Q: What does PBEsol+DMFT at 600 K with no U on the anions and a fixed double counting give for Cu2O3Zn in F222 (double counting: fixed, kelvin: 600)?
A: The magnetic-ion character at the poorer band edge in DMFT, set to 0 if gapless or if a wide band determines the gap is 0.0 %.

Q: What does r²SCAN+rVV10 give for NaBr·H2O in Pmma?
A: The atomic volume is 15.4 Å3/atom.

Task: estimate the r2SCAN result for CsFeGeO4 in C2.
Answer: atomic volume 18.2 Å3/atom

Task: estimate the PBE result for Hg2O12Si5 in P-4.
Answer: enthalpy of formation -2.22 eV atom⁻¹

Task: estimate the PBE result for MgGa3 in I4/mmm.
Answer: atomic volume 18.8 Å3/atom

Q: What does r²SCAN+rVV10 give for CdSe2Sr in R3m?
A: The enthalpy of formation is -1.29 eV atom⁻¹.

Q: What does PET-MAD, by heating in classical dynamics give for aluminium orthophosphate in C2 (temperature: 1200)?
A: The first structural phase transition temperature (change in average-structure symmetry, MD with a universal MLIP) is 112 K.

Task: estimate the r2SCAN result for lithium aluminum hexafluoride in P21/c.
Answer: enthalpy of formation -3.46 eV atom⁻¹
Experimentally, Li3AlF6 (C2/c) has a formation enthalpy of -3384 kJ/mol (298 K, NIST-JANAF thermochemical tables).